compound  symmetry  system  method  result  lab value
Ni3BeAlSi  Cmcm  -  r2SCAN  calculated band gap 0.00 eV  -
zirconium pyroarsenate  P2_1  -  r2SCAN  net magnetic moment 0.00 μB/atom  -
CsIr2P2  I4/mmm  -  PBE  volume 22.9 Å³/atom  -
wolframite-type magnesium wolframate  -  -  r2SCAN  calculated least direct gap 3.88 eV  band gap = 4.06 eV (wolframite, direct, optical absorption)
Al3Sc (Strukturbericht L1_2) at 0.3 on the Sc-richness scale  -  -  PBE surface energies in the Wulff construction  share of {100} facets 29.2 %; share of the leading facets 45.0 %  -
Th2COSe  P3m1  -  r2SCAN+rVV10  density 9.24 g/cm³; energy above competing phases 19 meV/atom; cohesive energy 7.39 eV/atom  -
Pd4P  Cmmm  -  r2SCAN  density 10.09 g/cm³; energy above competing phases -1 meV/atom; cohesive energy 4.38 eV/atom; states at Fermi level 0.39 per eV per atom  Pd4P (amorphous): density = 10.22 g/cm³
ZrSnSe4  P2/m  -  optB86b-vdW  volume 25.9 Å³/atom  -
LuMg2  P4/nmm  H in an interstitial position (H_i)  PBE  binding energy of one added H atom 0.98 eV; volume that one added H atom takes up 1.9 Å³; change of the cell's net moment with one H atom added 0.00 μB  -
dilithium imide  Pnma  -  r2SCAN+rVV10  calculated band gap 2.89 eV  -
strontium magnesium tetrafluoride  Cmc2_1  -  a hybrid's calculation of manganese's light (HSE06 ΔSCF on r2SCAN+U's structure, scaled to measurement)  energy of Mn²⁺'s emission 2.00 eV  -
D022 MoNi3  -  -  r2SCAN  net magnetic moment 0.00 μB/atom  -